Calculated properties

Crystal & Space group & Functional & Bulk modulus B_0 [GPa] & observed \\
\hline
CaFeO6Si2 & C2/c, No. 15 & DFT (PBE) & 107 & bulk modulus 117 GPa (hedenbergite, single crystal, 298 K, X-ray diffraction) \\
gadolinium lithium fluoride & I4_1/a, No. 88 & DFT (r2SCAN) & 84 & bulk modulus 76 GPa (Birch-Murnaghan fit) \\
cubic BAs & F-43m & vdW-DF3-opt2 & 134 & bulk modulus 148 GPa (cubic) \\
rubidium tetrachlorocuprate(II) & Cmce, No. 64 & PBE+D3, Reuss's bound, as under hydrostatic pressure & 16 & - \\
cubic SrF2 & Fm-3m & BLYP & 62 & bulk modulus 70.6 GPa (260 K, from single-crystal elastic constants) \\
rhombohedral Sb2Te3 & R-3m & BEEF-vdW, Reuss's bound, as under hydrostatic pressure & 5 & bulk modulus 30.2 GPa (powder, high-pressure X-ray diffraction) \\
GdFeO3-type O3TiY & - & r2SCAN+rVV10 & 199 & bulk modulus 163 GPa (GdFeO3-type perovskite, isothermal, from high-pressure compression) \\
rhenium tetraboride & P6_3/mmc, No. 194 & DFT (r2SCAN) & 323 & - \\